First-principles data

Formula  Space group  Case  measured  Functional  Remark  Result
CdCl2  -  sheet  -  PET-MAD-S 1.6 (machine-learned potential)  -  mean in-plane Young's modulus of the sheet 27.41 N/m
Gd3Cu3Bi4  I-43d  -  -  PBE+U  -  net moment 0.00 μB/atom
RbFe2Se3  No. 63  using the CsFe2Se3 cell parameters  -  PBEsol  -  net moment 0.97 μB/atom
Ta2W2CN3  Cm  -  -  PBEsol  -  density of states within about 0.2 eV of the Fermi level 0.473 states/eV per atom
AuLi7O4  No. 166  -  -  PBE  -  energy of formation -1.45 eV/atom
LaScSi  I4/mmm  on the lattice of LaScGe  -  PBE  -  density of states within about 0.2 eV of the Fermi level 1.313 states/eV per atom
CaCu5-type LaNi5  -  +0.8% (0001) biaxial strain  unstrained LaNi5 (P6/mmm): volume = 14.42 Å³/atom (diffraction)  PBEsol  -  volume 13.8 Å³/atom
MgCd4ZnTe6  No. 8  +1% (001) biaxial strain  -  PBE  -  mean electron mass 0.08 m_e
CuBiNF  No. 156  -  -  r2SCAN  -  volume 16.9 Å³/atom
chalcopyrite CuGaSe2  -  +2.4% (001) biaxial strain  -  MACE-MPA-0 (machine-learned potential)  -  energy relative to the unstrained cell 5.318 meV/atom; mean in-plane stress, positive in tension 1.524 GPa
Bi2SbGaTe6  No. 8  biaxially strained by +1.5% in the (100) plane, cell otherwise fixed  -  rev-vdW-DF2  -  energy relative to the unstrained cell 3.401 meV/atom; mean in-plane stress, positive in tension 1.131 GPa
FeCl3  -  atomically thin sheet  -  PBE  -  mean electron mass 2.25 m_e
InGa3Se3S  No. 156  -  -  vdW-DF-cx  -  volume 25.1 Å³/atom
NbMoReWS8  No. 25  biaxially strained by +2% in the (010) plane, cell otherwise fixed  -  r2SCAN+D3(BJ)  -  mean distance to the nearest neighbour 2.415 Å; shortest distance from W to its first shell of neighbours 2.426 Å; longest distance from W to its first shell of neighbours 2.427 Å
Rb4Cd2CS2  P4/mmm  -  -  PET-MAD-S 1.6 (machine-learned potential)  -  lowest optical phonon at the zone centre (negative if imaginary) -59.50 cm⁻¹
Cr5Te8  P-3m1  +2% biaxial strain in the (0001) plane, other dimensions held  unstrained CrTe1.6 (alloy, C2/m): saturation moment per atom = 0.9231 μB (saturation magnetization)  PBE  -  net moment 1.10 μB/atom
MgZn5O6  No. 156  +1% (0001) biaxial strain  -  PBE  -  calculated smallest direct gap 1.239 eV
KMnH3  Pm-3m  -  -  SevenNet-0 (machine-learned potential)  -  shear modulus (Hill average) 22.68 GPa; Young's modulus (Hill average) 56.82 GPa; highest zone-centre vibration of the computed cell 774.2 cm⁻¹; Poisson's ratio (Hill average) 0.253; longitudinal speed of sound in a polycrystal 4.915 km/s; transverse speed of sound in a polycrystal 2.828 km/s
GaN  No. 187  -  -  PBE+D3(BJ)  -  density of states within about 0.2 eV of the Fermi level 0.261 states/eV per atom; mean Fermi velocity 4.898 10⁵ m/s; energy relative to the P63mc structure 642.6 meV/atom
cubic ZnS  -  -  formation enthalpy = -205 kJ/mol (sphalerite)  r2SCAN+rVV10  -  energy of formation -1.02 eV/atom
InGaN2  No. 115  -  -  SevenNet-l3i5 (machine-learned potential)  -  lowest optical phonon at the zone centre (negative if imaginary) 146.9 cm⁻¹
CdHgZn2Te4  No. 82  +1.5% strain applied along the [110] axis  -  PBEsol  -  volume 31.1 Å³/atom
Hf2TiN3  No. 10  -  -  PBE  -  volume 11.1 Å³/atom
ScGa2Al3N6  No. 156  -  -  PET-OMat-S (machine-learned potential)  -  volume 11.7 Å³/atom
HfSiCSn  P3m1  on the lattice of GeSiCSn  -  r2SCAN+rVV10+SOC  -  density of states within about 0.4 eV of the Fermi level 0.453 states/eV per atom
Hf3VSe8  -  sheet, +1.6% biaxial strain in its plane  -  r2SCAN  doubtful  work function 5.42 eV
InBiC3N6  R3c  -  -  PBEsol  -  energy of formation 0.12 eV/atom
CoPt2Ni  No. 119  -  -  r2SCAN  -  density of states within about 0.2 eV of the Fermi level 0.940 states/eV per atom; mean Fermi velocity 3.063 10⁵ m/s; spin polarisation near the Fermi level -63.99 %; largest spin moment on one atom 2.068 μB
YInN2  P4/mmm  -  -  PBEsol  -  shear modulus (Hill average) 107.8 GPa; Young's modulus (Hill average) 265.9 GPa; elastic constant C11 321.2 GPa; elastic constant C12 79.33 GPa; elastic constant C13 99.33 GPa; elastic constant C33 300.7 GPa
ScBi2FeO6  No. 146  -  -  PBEsol  not the ground state  hole mass (harmonic mean over directions) 2.911 m_e; shear modulus (Hill average) 43.07 GPa; Young's modulus (Hill average) 114.3 GPa; elastic constant C11 216.5 GPa; elastic constant C12 123.7 GPa; elastic constant C13 58.00 GPa
Pt2Se3Te  No. 164  -2% (0001) biaxial strain  -  PBE+D3(BJ)  doubtful: it relaxed to a cell whose proportions differ from the given one's by over 8%  density of states within about 0.4 eV of the Fermi level 0.340 states/eV per atom; energy relative to the unstrained cell 9.367 meV/atom; mean in-plane stress, positive in tension -3.630 GPa
tetragonal InTe  -  applied [001]–[100] shear of +6.75%  unstrained InTe (tetragonal TlSe-type, I4/mcm): band gap = 0.4 eV (77 K, scanning tunnelling spectroscopy)  PBEsol  -  calculated band gap 0.00 eV